Na2Ti5O8N2 (Cm)
functional: r2SCAN+rVV10
magnetic moment: 0.00 μB per atom

KNaBiAs (P2₁/c, no. 14)
functional: r2SCAN+rVV10
magnetic moment: 0.00 μB per atom

Li₃ZrZn₄ (I4̄2d, no. 122)
functional: r2SCAN meta-GGA
magnetic moment: 0.00 μB per atom

CoCl₂·2H₂O (C2/m, no. 12)
functional: r2SCAN+U+rVV10
magnetic moment: 0.00 μB per atom
observed: saturation moment per atom 0.3333 μB (in a saturating field, 4 K, magnetization)

Ac12Ni2Sn3 (I4/mmm)
functional: r2SCAN meta-GGA
magnetic moment: 0.00 μB per atom

MgAu₈Sb (P4/m, no. 83)
functional: r2SCAN+rVV10
magnetic moment: 0.00 μB per atom

AmRu₂P₂ (I4/mmm, no. 139)
functional: r2SCAN meta-GGA
magnetic moment: 1.35 μB per atom

La₂Pd₂O₅ (P4₂/m, no. 84)
functional: DFT (PBE)
magnetic moment: 0.00 μB per atom

K₃Fe₄Cl₁₂ (Pm, no. 6)
functional: r2SCAN+U+rVV10
remark: the magnetic order is undecided
magnetic moment: 0.40 μB per atom

FeAlO2(OH)2 (Fdd2)
functional: r2SCAN+rVV10
magnetic moment: 0.00 μB per atom

LiAl(CO₃)₂ (C2/c, no. 15)
functional: r2SCAN+rVV10
magnetic moment: 0.00 μB per atom

LuBe₂CN (P3m1, no. 156)
functional: r2SCAN meta-GGA
magnetic moment: 0.00 μB per atom

RbNaCrO₄ (P3̄, no. 147)
functional: r2SCAN meta-GGA
magnetic moment: 0.00 μB per atom

Co₃Te₈ (R3̄, no. 148)
functional: r2SCAN meta-GGA
magnetic moment: 0.09 μB per atom

K₂TlBi (Fm3̄m, no. 225)
functional: r2SCAN+rVV10
magnetic moment: 0.00 μB per atom

Li2Hg3S4 (C2/m)
functional: r2SCAN+rVV10
magnetic moment: 0.00 μB per atom

KVTcO₅ (C2/c, no. 15)
functional: r2SCAN+U
magnetic moment: 0.00 μB per atom

ThCuPO (P4/nmm, no. 129)
functional: r2SCAN+rVV10
magnetic moment: 0.00 μB per atom

sodium iodide (P6₃/mmc, no. 194)
functional: DFT (PBE)
magnetic moment: 0.00 μB per atom

IrIn₂ (Fddd, no. 70)
functional: DFT (PBE)
magnetic moment: 0.00 μB per atom

P6S19 (P1)
functional: r2SCAN+D4
magnetic moment: 0.00 μB per atom

BaAg2GeS4 (I222)
functional: r2SCAN meta-GGA
magnetic moment: 0.00 μB per atom

K₄La₇Cl₂₅ (Pm, no. 6)
functional: HSEsol
magnetic moment: 0.00 μB per atom

KLaPt₂O₆ (P312, no. 149)
functional: r2SCAN+rVV10
magnetic moment: 0.00 μB per atom